Compound  Symmetry  System  Theory  Remark  Theoretical electronic band gap [eV]  measured
ordered Sc0.5Al0.5N  P3m1  -  GGA-PBE  -  3.1  -
Li3Pd  I4/mmm  using the Li3In cell parameters  GGA-PBEsol  -  0.0  -
Hf2ZrMoN4  P4mm  -  r2SCAN meta-GGA  -  0.0  -
ordered Sn0.25Si0.5Ge0.25O2  P-1  -  r2SCAN meta-GGA  -  3.3  -
PbSnO2  P4/nmm  +1.6% biaxial strain in the (001) plane, other dimensions held  HSE06@PBE  -  1.6  -
LaMnSi2  Cmcm  biaxially strained by +3.6% in the (100) plane, cell otherwise fixed  RPBE  -  0.0  -
KLaHf2O6  Amm2  -  HSEsol  -  5.1  -
Nb4IrCu3  P4/mmm  using the Zr4IrCu3 cell parameters  revPBE  -  0.0  -
Pt3NiGeSi3  Pm  under uniaxial strain of +3% in the [001] direction, other dimensions fixed  r²SCAN+rVV10  -  0.0  -
CoPd2Si6  I4/mmm  -  GGA-PBE  -  0.0  -
cubic perovskite barium zirconium oxide  -  -  GGA-PBE  -  3.2  band gap = 4.74 eV (cubic perovskite, UV-visible transmittance)
carborundum (SiC)  P3m1  biaxially strained by +1.5% in the (10-10) plane  HSE06 hybrid DFT  -  2.5  unstrained SiC (α, P63mc): band gap = 2.99 eV (300 K, indirect)
ordered AuAl1.25Ga0.75  P-43m  -  SCAN  -  0.0  -
WSi2O6  C222  -  DFT-LDA  -  0.2  -
CoAg2  P-3m1  -  GGA-PBEsol  not the ground state  0.0  -
10H-ZnS  P63mc  -  HSE06@PBE  -  3.4  ZnS (sphalerite, F-43m): band gap = 3.6 eV
dirubidium hexafluoromanganate (Rb2MnF6)  Fm-3m  -  HSE06 hybrid DFT  -  5.6  -
Al4Se3S  Cm  on the lattice of Ga4Se3S  HSE06@PBE  -  1.8  -
Li2TaVO6  R-3  -  GGA-PBEsol  -  1.4  -
gallium monotelluride (GaTe)  -  2D sheet  MS2  -  1.8  -
W4S7Te  Cm  -  GLLB-SC  -  1.4  -
In5Sb2As3  C2  -  DFT-LDA  -  0.0  InAs0.6Sb0.4 (random alloy without CuPt ordering, F-43m): band gap = 0.12 eV (film, 13 K, photoluminescence)
In2VCS  P-6m2  -  GGA-PBEsol  -  0.0  -
ordered Mg0.25Cd0.5Zn0.25O  P3m1  -  HSE06@PBE  -  1.8  -
InAlBi2  R3m  +1.6% biaxial strain in the (0001) plane, other dimensions held  GGA-PBEsol  -  0.0  -
Ti2NbC2N  I4mm  -3% uniaxial strain along [100]  GGA-PBEsol  -  0.0  -
CoSnS3  R3c  FM spin arrangement  HSE06 hybrid DFT  -  0.0  -
Ce3TaO6Cl3  P63/m  biaxially strained by +1.6% in the (0001) plane  GGA-PBEsol  -  0.0  -
ordered Hf0.25Zr0.25Ti0.5N  Pmmm  -  SCAN  -  0.0  -
ordered InP0.75As0.25  Amm2  -  r²SCAN+D4  -  0.6  -
Zr7As4O8  P-1  -  PBE0@PBE  -  1.6  -
cubic CsO4Cl  -  -  GW (G0W0 from PBEsol)  -  8.6  -